Simulation summary

CdMgSSe [#156], +1% uniaxial strain along [1-100] by PBE → volume 26.4 Å³ per atom
Cd4Sn3Pb [#121] by RPBE → volume 29.0 Å³ per atom
ZnPbS2 [P4/nmm], at 2 GPa by rev-vdW-DF2 → density of states within about 0.2 eV of the Fermi level 0.195 states/eV per atom
AcH2 [#225], -1.5% uniaxial strain along [111] by SevenNet-l3i5 (machine-learned potential) → lowest optical phonon at the zone centre (negative if imaginary) 710.5 cm⁻¹
SnCO4 [#9] by PBE → lattice constant a 10.06 Å, lattice constant b 8.627 Å, lattice constant c 4.057 Å, density 4.003 g/cm³, mean distance to the nearest neighbour 1.604 Å, β of the conventional cell 113.4 °
NiSi2 [#225] by GFN1-xTB (tight binding) (remark: without LO-TO splitting) → top optical phonon 184 cm⁻¹
ZnCo2Te4 [#227] by PBEsol → density of states within about 0.4 eV of the Fermi level 0.530 states/eV per atom
rhombohedral Al4C3 [R-3m] by vdW-DF → volume 12.0 Å³ per atom [experiment: volume 11.42 Å³/atom (diffraction)]
L10 NiZn [P4/mmm], +1% uniaxial strain along [110] by r2SCAN → calculated band gap 0.00 eV
InGaSeTe, 2D form, +1.2% biaxial strain in its plane by LDA (remark: doubtful) → electron affinity 4.84 eV
LuYAl2O6 [#225] by HSE06@PBE → calculated smallest direct gap 4.807 eV
1T-HfSe2 [P-3m1], +0.75% shear strain between [11-20] and [0001] by optB88-vdW → lowest optical phonon at the zone centre (negative if imaginary) 95.90 cm⁻¹